GW (G₀W₀@r2SCAN) predicts that GeSi2N4 in P21/m, no. 11 has a calculated largest energy gap near the Fermi level of 5.775 eV and a calculated HOMO-LUMO gap of 5.775 eV.

HSE06 predicts that calcium tin oxide (Ca6Sn2O) in P-3m1, no. 164 has a calculated largest energy gap near the Fermi level of 0.403 eV and a calculated HOMO-LUMO gap of 0.403 eV.

In the lab, undoped SiSe2 (phase not stated) shows a band gap of 2.4 eV. r²SCAN gives a Pd atom occupying a Si lattice site (Pd(Si)) in orthorhombic silicon(IV) selenide (1 out of 16) a calculated largest energy gap near the Fermi level of 0.961 eV and a calculated HOMO-LUMO gap of 0.677 eV.

As measured, HgS (F-43m) has an optical gap of 0.54 eV (film, absorption edge from transmission and reflection). HSE06 predicts that an As atom occupying a Hg lattice site (As(Hg)) in beta-mercury(II) sulfide in F-43m, no. 216 (1 out of 27) (remark: doubtful) has a calculated largest energy gap near the Fermi level of 0.609 eV and a calculated HOMO-LUMO gap of 0.000 eV.

HSE06 predicts that a Cd atom occupying an Al lattice site (Cd(Al)) (site 2 of 2) in scandium gallium aluminum nitride (Sc3Ga3Al2N8) in Cmm2, no. 35 (1 out of 4) has a calculated largest energy gap near the Fermi level of 2.224 eV, a calculated HOMO-LUMO gap of 0.000 eV, a net magnetic moment of the simulation cell (spin only) of 1 Bohr magnetons and a largest single-site spin moment (m_max) of 0.192 Bohr magnetons.

vdW-DF-cx gives a neutral Te antisite on the Mn site (Te(Mn)) in rubidium copper manganese telluride (RbCuMnTe2) in Imm2, no. 44 (supercell size: 30 atoms) a calculated largest energy gap near the Fermi level of 0.223 eV and a calculated HOMO-LUMO gap of 0.223 eV.

HSE06+D3(BJ) predicts that a neutral O vacancy (V(O)) (site 1 of 4) in magnesium tin zinc oxide (MgSn2ZnO4) in Pm, no. 6 (supercell size: 32 atoms) has a calculated largest energy gap near the Fermi level of 1.439 eV and a calculated HOMO-LUMO gap of 1.439 eV.

B3LYP predicts that a neutral Se vacancy (V(Se)) (next to 2 Cd and 2 Zn) in cadmium zinc selenide (Cd3ZnSe4) in Amm2, no. 38 (supercell size: 32 atoms) has a calculated largest energy gap near the Fermi level of 1.915 eV and a calculated HOMO-LUMO gap of 1.915 eV.

As measured, GaAs0.75Sb0.25 (alloy, F-43m) has a band gap of 1.08 eV (film, 300 K, photoemission). r²SCAN gives Ga4As3Sb in I-42m a calculated largest energy gap near the Fermi level of 0.645 eV and a calculated HOMO-LUMO gap of 0.645 eV.

HSE06+D3(BJ) predicts that an In atom occupying a Sn lattice site (In(Sn)) (site 2 of 2) in Sn4GeSe10 in P-3m1, no. 164 (1 out of 12) has a calculated largest energy gap near the Fermi level of 0.658 eV and a calculated HOMO-LUMO gap of 0.000 eV.

LDA gives barium bismuth selenide (Ba2Bi2Se5) in P-3m1, no. 164 a calculated largest energy gap near the Fermi level of 0.355 eV and a calculated HOMO-LUMO gap of 0.355 eV.

TASK gives a Bi atom occupying a S lattice site (Bi(S)) (site 1 of 6) in magnesium cadmium sulfide (MgCd2S3) in P3m1, no. 156 (1 out of 18) a calculated largest energy gap near the Fermi level of 1.974 eV and a calculated HOMO-LUMO gap of 0.000 eV.